Simulation summary

With DFT-r2SCAN, we obtain for barium iron niobate (Fm-3m) a magnetization M of 0.5 Bohr magnetons per atom.

Calculations on CoVTe4 (P-6m2) with rev-vdW-DF2 yield a magnetization M of 0.1 Bohr magnetons per atom.

With DFT-PBEsol, we obtain for spinel cobalt rhodite ((001) biaxial strain, ε = +1%) a magnetization M of 0.0 Bohr magnetons per atom.

Calculations on MnZnSb2O7 (C2) with PBEsol+U yield a magnetization M of 0.5 Bohr magnetons per atom.

With optB88-vdW, we obtain for VAsBr (P3m1) (-1% uniaxial strain along [1-100]) a magnetization M of 0.2 Bohr magnetons per atom.

In experiments on BiFeO3 (perovskite), the saturation moment per atom is 0.01 μB (in a saturating field, 5 K, weak ferromagnetism of canted antiferromagnet, epitaxial film, SQUID magnetometry). With DFT-PBE, we obtain for bismuth ferrite (R3m) (external pressure of 2.5 GPa) (remark: doubtful) a magnetization M of 0.5 Bohr magnetons per atom.

Calculations on potassium hexachloromolybdate(III) (Fm-3m) with SCAN yield a magnetization M of 0.3 Bohr magnetons per atom.

Calculations on FeCo2Ni (P4/mmm) with DFT (LDA) yield a magnetization M of 1.5 Bohr magnetons per atom.

Calculations on RuPb2TaO6 (Fm-3m) with DFT-r2SCAN yield a magnetization M of 0.1 Bohr magnetons per atom.

Experimentally, Co (Fm-3m) has a saturation moment per atom of 1.7 μB (close-packed cubic). With DFT-PBE, we obtain for fcc cobalt a magnetization M of 1.6 Bohr magnetons per atom.

Experiment gives Ni0.75Pd0.25 (alloy, Fm-3m) a saturation moment per atom of 0.59 μB. Calculations on PdNi3 (Pmmm) with DFT (LDA) yield a magnetization M of 0.6 Bohr magnetons per atom.

With HSEsol, we obtain for CaCl2-type vanadium dioxide a magnetization M of 0.3 Bohr magnetons per atom.